According to r2SCAN+D3(BJ), the strontium oxide SrO2 in No. 205 has a static k value of 12.
At the r2SCAN level, Sr2MgAlIn2 intermetallic in No. 8 (uniaxial strain ε = +0.75% along [010]) shows a V/N of 29 Å3/atom.
At the HSE06 level, Ga5P2As2Sb in I-4m2 shows a calculated energy band gap of 1.3 eV.
At the HSE06 level, the strontium magnesium antimonide SrMg2Sb2 in No. 139 shows a calculated energy band gap of 0.7 eV.
At the HSE06 level, CsAgPo in No. 129 (ε_biax = +1% in the (001) plane) shows a lattice parameter a of 5.247 Å, a lattice parameter c of 8.551 Å, a mass per unit volume of 6.344 g/cm³, a mean NN distance of 3.308 Å, a shortest bond length from Ag to its first coordination sphere of 3.051 Å and a longest Ag–neighbour distance in the first coordination sphere of 3.051 Å.
According to rSCAN, Mg2Ag6B in Fm-3m (on the lattice of Mg2Pt6B) has a mean density of states in a window of roughly ±0.2 eV centred on EF of 0.228 states/eV per atom.
According to PET-OMAD-S (machine-learned potential), TiIrRhIn intermetallic in No. 119 has a ΔEf of -0.6 eV atom⁻¹.
At the SevenNet-0 (machine-learned potential) level, ScAsO4 in No. 60 shows a modulus of rigidity (Hill average) of 33.91 GPa, a Hill-averaged Young's modulus of 94.20 GPa, an ω_max(Γ) of the simulation cell of 832.6 cm^-1, a νH of 0.389, a longitudinal acoustic velocity (polycrystalline average) of 6.367 km/s and an isotropic aggregate VS of 2.715 km/s.
At the r2SCAN level, the gallium aluminum nitride GaAl3N4 in No. 166 (uniaxial strain ε = -0.75% along [1-100]) shows a lattice parameter c of 28.33 Å, a mass per unit volume of 5.064 g/cm³, a mean NN distance of 2.020 Å, a shortest bond length from Al to its first coordination sphere of 2.009 Å, a longest Al–neighbour distance in the first coordination sphere of 2.035 Å and an avg. transverse strain εT of 0.130 %.
At the BEEF-vdW level, Ba2MgInAl6 intermetallic in No. 21 shows a ΔEf of -0.2 eV atom⁻¹.
At the PET-OMat-S+D3(BJ) (machine-learned potential) level, the barium strontium niobium oxide Ba3SrNb2O9 in No. 164 (ε_biax = -2.4% in the (0001) plane) shows a V/N of 16 Å3/atom. Experiment gives unstrained Ba3SrNb2O9 (P63/mmc) a volume of 16.33 Å³/atom (diffraction).
At the HSE06 level, the cesium palladium telluride Cs2PdTe2 in No. 71 shows a ΔEf of -1.0 eV atom⁻¹.
According to r2SCAN, PbBe7S5Se3 in P3m1 has a ΔEf of -1.0 eV atom⁻¹.
According to PBEsol, AuNi7 intermetallic in No. 225 has a second-order elastic constant C44 of 128.0 GPa, a maximum local spin moment of 0.688 μB, a νH of 0.315, a longitudinal acoustic velocity (polycrystalline average) of 5.539 km/s, an isotropic aggregate VS of 2.876 km/s and a Debye characteristic temperature from elastic data of 427.3 K.
According to PBEsol, α-RbN3 in I4/mcm has a softest optical mode frequency at q = 0 (negative if unstable) of 69.55 cm^-1, a mean clamped-ion dielectric constant of 2.598, a n_avg (long-wavelength limit, mean over directions) of 1.612 and an optical birefringence (extraordinary minus ordinary) of -0.212.
At the PET-MAD-S 1.6 (machine-learned potential) level, the calcium tin fluoride Ca3SnF2 in No. 63 (ε_biax = +0.8% in the (001) plane) shows a V/N of 23 Å3/atom.
According to PBEsol+SOC, the lanthanum manganese aluminum carbide LaMn2Al2C in No. 123 (remark: doubtful: the result may owe much to the strain of another method's geometry) has a net spin moment of 0.3 μB/atom.
At the PBEsol level, CdSbP in C2 shows a modulus of rigidity (Hill average) of 20.19 GPa, a Hill-averaged Young's modulus of 51.78 GPa, a νH of 0.283, a longitudinal acoustic velocity (polycrystalline average) of 3.417 km/s, an isotropic aggregate VS of 1.881 km/s and a Debye characteristic temperature from elastic data of 211.4 K.
At the SevenNet-l3i5 (machine-learned potential) level, MgCu5 intermetallic in No. 189 shows a ΔEf of 0.0 eV atom⁻¹.
At the LDA level, Ta2CrIr intermetallic in No. 123 (ε_biax = -2.4% in the (001) plane) shows a V/N of 15 Å3/atom.
According to EAM (force field), PtCu2 in C2/m has a V/N of 12 Å3/atom.
According to r2SCAN, the tin silicide Sn3Si7 in No. 119 (ε_biax = -1% in the (001) plane) has a strain perpendicular to the (001) plane of 0.815 %.
At the HSE06 level, Hg2GeTe4 in No. 121 (remark: without LO-TO splitting) shows a maximum zone-center phonon frequency (no LO-TO splitting) of 234 cm^-1.
According to PET-OMAD-S (machine-learned potential), SrAl4 intermetallic in No. 139 has a second-order elastic constant C44 of 4.79 GPa, a νH of 0.382, a longitudinal acoustic velocity (polycrystalline average) of 4.807 km/s, an isotropic aggregate VS of 2.100 km/s and a Debye characteristic temperature from elastic data of 252.9 K.